PBEsol run on CsCdBr3 (P63/mmc), +0.5% uniaxial strain along [0001] finished: softest optical mode frequency at q = 0 (negative if unstable) = 19.54 cm-1, direction-averaged optical dielectric constant = 3.559, static refractive index n(0) averaged over directions = 1.887, birefringence (ne − no) = 0.045 [measured: unstrained CsCdBr3 (P63/mmc): refractive index = 1.76 (at 1000 nm, quoted in a review table)]
SevenNet-l3i5+D3(BJ) (machine-learned potential) run on cubic K₃Bi (Fm3̄m, cubic), -1% uniaxial strain along [110] finished: softest optical mode frequency at q = 0 (negative if unstable) = 62.86 cm-1
MACE-MPA-0 (machine-learned potential) run on alpha-WSi₂, -0.5% biaxial strain in the (100) plane finished: softest optical mode frequency at q = 0 (negative if unstable) = 245.8 cm-1
PET-OMAD-S (machine-learned potential) run on Li₂VNbO₆ (R3̄, rhombohedral) finished: softest optical mode frequency at q = 0 (negative if unstable) = -305.3 cm-1
MEAM (force field) run on MnFe3Ni12 (P4/mmm) finished: softest optical mode frequency at q = 0 (negative if unstable) = 79.92 cm-1
PBEsol run on BeCd₂HgSe₄ (Pmm2, orthorhombic) finished: softest optical mode frequency at q = 0 (negative if unstable) = 25.64 cm-1
SevenNet-l3i5 (machine-learned potential) run on Mg₃ScGaO₆ (R3m, rhombohedral) finished: softest optical mode frequency at q = 0 (negative if unstable) = 75.59 cm-1
PBEsol run on ordered Ga₀.₅Al₀.₅As (P3m1, trigonal), on the lattice of GaAlP2 finished: softest optical mode frequency at q = 0 (negative if unstable) = 37.71 cm-1
RPBE run on ordered In₀.₅Ga₀.₅P (P3m1, trigonal) finished: softest optical mode frequency at q = 0 (negative if unstable) = 63.65 cm-1
PBEsol run on monoclinic Ag₂CO₃ finished: softest optical mode frequency at q = 0 (negative if unstable) = 17.30 cm-1
SevenNet-l3i5 (machine-learned potential) run on AgCuIn (P3m1, trigonal) finished: softest optical mode frequency at q = 0 (negative if unstable) = 26.83 cm-1
PET-MAD-S 1.6+D3(BJ) (machine-learned potential) run on ordered RuGe₀.₇₅Si₀.₂₅ (R3, rhombohedral) finished: softest optical mode frequency at q = 0 (negative if unstable) = 110.8 cm-1